Crystal  Space group  System  Method  Remark  Result  measured
Nb3B4  Immm  +3% shear strain between [010] and [100]  r²SCAN-L  -  mean density of states in a window of roughly ±0.2 eV centred on E_F 0.301 states/eV per atom; strain energy 7.137 meV/atom; shear stress 7.282 GPa  -
trigonal Nb3Cr2Mo4 intermetallic  P-3m1, #164  -  HSE06  -  V/N 15 A^3/atom  -
Fe5Pt4Mn  P4/mmm  -  LDA  -  total magnetic moment per atom 1.8 Bohr magnetons per atom  -
Mo3VS8  P-6m2  -0.75% biaxial strain in the (0001) plane  PBEsol+DMFT  -  max. long-lived d moment (PM state) 0.464 Bohr magnetons; max. instantaneous d moment 1.810 Bohr magnetons; mass enhancement m*/m 1.412  -
K2ZrTaC6  Fm-3m  -  rSCAN  doubtful  mean density of states in a window of roughly ±0.2 eV centred on E_F 0.612 states/eV per atom  -
orthorhombic Ag2GeS2Te  Imm2, #44  +3% [001]/[100] shear strain  HSE06  -  calculated lowest direct bandgap 1.060 eV; strain energy 1.398 meV/atom; shear stress 0.580 GPa  -
tetragonal scandium bismuth selenide (Sc5Bi4Se)  I4/m, #87  -  r2SCAN  -  ρ_calc 7.320 g/cc; average nearest-neighbor distance 2.895 Å; a 9.331 Å; lattice parameter c 5.938 Å; average nearest-neighbor distance at the 6-coordinate Bi site 2.979 Å  -
orthorhombic titanium ruthenium silicide (TiRuSi)  Pnma, #62  [010] axis strained uniaxially by -2%  r²SCAN+D3(BJ)  -  strain energy 2.396 meV/atom; uniaxial stress (tension positive) -2.781 GPa  -
trigonal manganese hafnium antimonide (MnHfSb2)  P-3m1, #164  -  r2SCAN  -  total magnetic moment per atom 1.1 Bohr magnetons per atom  -
trigonal InGeP  P3m1, #156  -0.75% biaxial strain parallel to (0001)  SG4  -  V/N 24 A^3/atom  -
O3-NaScO2  -  -  PBEsol  -  direction-averaged hole mass m_h (harmonic mean) 0.965 m_0  -
rhombohedral InAl3BAs5  R3m, #160  +0.75% [11-20]/[1-100] shear strain  mBEEF  doubtful: the k-mesh, or the interpolation on it, may be too coarse  strain energy 0.113 meV/atom; shear stress 0.278 GPa  -
monoclinic Sr2CdAuZn4 intermetallic  Pm, #6  -  r2SCAN  -  calculated band gap E_g 0.0 eV  -
monoclinic C14H24N2NiO15P4  C2/c, #15  -  HSE06  -  total magnetic moment per atom 0.0 Bohr magnetons per atom  -
orthorhombic Ti3Ni3GeSi2  Imm2, #44  -  LDA  doubtful  electron band mass 0.88 m_0  -
tetragonal TiNb2WCo2 intermetallic  I4mm, #107  +3% biaxial strain parallel to (001)  WC  -  mean density of states in a window of roughly ±0.4 eV centred on E_F 1.171 states/eV per atom  -
CuGeBi2  I-42d  -  OFR2  -  mean density of states in a window of roughly ±0.2 eV centred on E_F 0.471 states/eV per atom  -
tetragonal Rh8Cu intermetallic  I4/mmm, #139  using the Co8Cu cell parameters  PBEsol  -  mean density of states in a window of roughly ±0.2 eV centred on E_F 1.119 states/eV per atom  -
Pb2CdBeTe4  P3m1  -  MVS  doubtful  electron band mass 0.64 m_0  -
trigonal scandium gallium fluoride (Sc2GaF9)  P-3m1, #164  [0001] axis strained uniaxially by -3.6%  r2SCAN  -  V/N 15 A^3/atom  -
KTaO3  Cmmm  -  DD-r²SCANH  -  calculated lowest direct bandgap 4.986 eV  KTaO3 (Pm-3m): smallest direct gap 4.15 eV (295 K, spectroscopic ellipsometry)
ThCr2Si2-type BaRh2As2  -  uniaxially strained by +2% along [001], zero transverse strain  PBEsol  -  calculated band gap E_g 0.0 eV  -
Ga3AlPAs3  P3m1  +2% biaxial strain in the (10-10) plane, other dimensions held  r2SCAN  -  direction-averaged hole mass m_h (harmonic mean) 0.181 m_0; strain energy 9.826 meV/atom; mean in-plane stress (negative in compression) 3.498 GPa  -
AgZn2GaS4  Aem2  -  PBEsol  -  electron band mass 0.14 m_0  -
antifluorite magnesium plumbide  -  -  vdW-DF-cx  -  lowest zone-center optical phonon frequency (negative if imaginary) 183.7 cm^-1  -
tetragonal Pd12CoSn3 intermetallic  P4/mmm, #123  -  MACE-MPA-0 (machine-learned potential)  without LO-TO splitting  highest Γ-point phonon frequency 204 cm^-1  -
tetragonal zirconium telluride (Zr5Te4)  I4/m, #87  -  CHGNet 0.3.0 (machine-learned potential)  -  V/N 26 A^3/atom  volume 24.74 Å³/atom (293 K, diffraction)
SnGe2SeTe2  Cm  +0.75% uniaxial strain along [010]  PET-OMAD-S (machine-learned potential)  -  V/N 26 A^3/atom  -
rhombohedral BaRa2Ga3Si3H3  R3, #146  -  revPBE0  -  calculated band gap E_g 1.7 eV  -
tetragonal NbMnPt4Al2 intermetallic  P4/mmm, #123  -  PBEsol  not the ground state  largest atomic spin magnetic moment 3.606 Bohr magnetons  -
orthorhombic calcium tetraborate (CaB4O7)  Cmcm, #63  +3.6% (001) biaxial strain, out-of-plane dimension fixed  mBJ  -  direction-averaged hole mass m_h (harmonic mean) 3.464 m_0  -
rhombohedral titanium platinum nickel silicide (Ti2PtNiSi2)  R3m, #160  -  PBEsol  -  G_VRH 82.54 GPa; Hill-averaged Young's modulus 213.8 GPa; second-order elastic constant C11 287.4 GPa; second-order elastic constant C12 121.5 GPa; second-order elastic constant C13 109.6 GPa; second-order elastic constant C33 310.7 GPa  -